First-principles data

orthorhombic Tb2Ni2In (Cmmm) by r2SCAN (remark: 4f moments left out) -> total magnetic moment per atom 0.00 μ_B/atom
orthorhombic CaY5Ag6 (Cmmm) by r2SCAN -> ρ 6.55 g/cm3, energy relative to competing phases 4 meV atom⁻¹, cohesive energy 3.65 eV atom⁻¹, electronic DOS g(EF) 0.60 per eV per atom
Cu16Mg7TiO32 (C2) by r2SCAN+U (remark: the magnetic order is undecided) -> total magnetic moment per atom 0.04 μ_B/atom
TiP-type zirconium monophosphide, (10-12) slab by r2SCAN -> surface energy γ 1.69 J m-2
monoclinic Ba2Cu2O3 (C2/m) by the study of doping limits (r2SCAN, against HSE06's band edges) -> p-type Fermi-level pinning energy above the valence-band maximum 0.56 eV
delafossite copper gallium oxide by HSE06 -> computed bandgap 2.45 eV [experimental value: band gap = 2.55 eV (powder, optical absorption)]
monoclinic Ag8PdGa7O16 (C2/m), (110) slab by r2SCAN (remark: may be polar) -> surface energy γ 1.32 J m-2
tetragonal CeCo2As2 (I4/mmm) by r2SCAN -> mean atomic volume 16.6 Å³ per atom
SnSb4Te7 (P-3m1) by r2SCAN+rVV10 -> ρ 6.36 g/cm3, energy relative to competing phases 0 meV atom⁻¹, cohesive energy 2.84 eV atom⁻¹
orthorhombic Ti3Al5 (Pmmm) by r2SCAN -> ρ 3.65 g/cm3, energy relative to competing phases 14 meV atom⁻¹, cohesive energy 4.45 eV atom⁻¹, electronic DOS g(EF) 0.52 per eV per atom
rhombohedral CuFeO3 (R-3) by r2SCAN+U -> computed bandgap 0.75 eV
ZrTa2B4 (Immm) by r2SCAN -> bulk modulus B0 278 GPa
tetragonal Ag2BeSnS4 (I-4), (123) slab by r2SCAN+rVV10 (remark: may be polar) -> surface energy γ 0.70 J m-2
orthorhombic Sc5MgAu6 (Immm) by r2SCAN+rVV10 -> total magnetic moment per atom 0.00 μ_B/atom
CuAs2O6 (C2/m), (001) surface by r2SCAN -> surface energy γ 0.73 J m-2
tetragonal Zn5Te4Se (I-4) by r2SCAN+rVV10 -> total magnetic moment per atom 0.00 μ_B/atom
tetragonal CeMnSi (P4/nmm), (001) slab by r2SCAN (remark: on (001), next to Ce) -> NH3 dissociated-state energy with the fragments next to each other (r2SCAN meta-GGA) -1.76 eV
Chevrel phase CaMo6S8 by r2SCAN -> formation enthalpy -1.03 eV atom⁻¹
tetragonal Pt2SeS (P-4m2), (100) slab by r2SCAN -> surface energy γ 0.95 J m-2
Zn2As2O7 (C2/c) by the study of doping limits (r2SCAN, against HSE06's band edges) -> n-type doping limit below the conduction band minimum 0.52 eV, p-type Fermi-level pinning energy above the valence-band maximum 1.53 eV
monoclinic Cu2HgGeTeS3 (Cm) by HSE06 -> computed minimum direct band gap 0.91 eV, ρ 5.84 g/cm3, energy relative to competing phases 61 meV atom⁻¹
α-BaZn2P2 by r2SCAN+rVV10 -> mean atomic volume 20.9 Å³ per atom [experimental value: BaZn2P2 (I4/mmm): volume = 21.37 Å³/atom (diffraction)]
monoclinic LiV8O14 (Pm) by r2SCAN -> formation enthalpy -2.46 eV atom⁻¹
monoclinic Cu2HfSe3 (C2/m) by HSE06 with spin-orbit coupling -> Eg,dir − Eg (HSE06+SOC) 0.29 eV, HSE06 energy gap without minus with spin-orbit interaction 0.06 eV
triclinic Ba8ScRh7F40 (P-1) by r2SCAN -> bulk modulus B0 56 GPa
tetragonal Sr5Cu2O8 (I4/mmm) by r2SCAN+rVV10 -> modulus of rigidity (G) 51 GPa, Young's modulus of elasticity 133 GPa
monoclinic SrAlSiN3 (Cc) by HSE06 -> computed minimum direct band gap 4.74 eV
cubic Ru2TiSi (Fm-3m) by r2SCAN -> formation enthalpy -0.97 eV atom⁻¹
tetragonal Hg3BeS4 (I-42m) by r2SCAN -> modulus of rigidity (G) 22 GPa, Young's modulus of elasticity 60 GPa
Mg2CdO3 (P-3m1) by an optimally tuned hybrid (PBE-based, with a spin-orbit correction) -> excess of the minimum direct energy gap over Eg as predicted by the optimally tuned hybrid 0.17 eV
Al2GeTe (I-42d) by HSE06 with spin-orbit coupling where it matters, averaged at 300 K, over all directions -> ⟨mh*⟩ (HSE06) 0.44 m_e
monoclinic Cu2SnSe2S (Cc) by r2SCAN -> formation enthalpy -0.37 eV atom⁻¹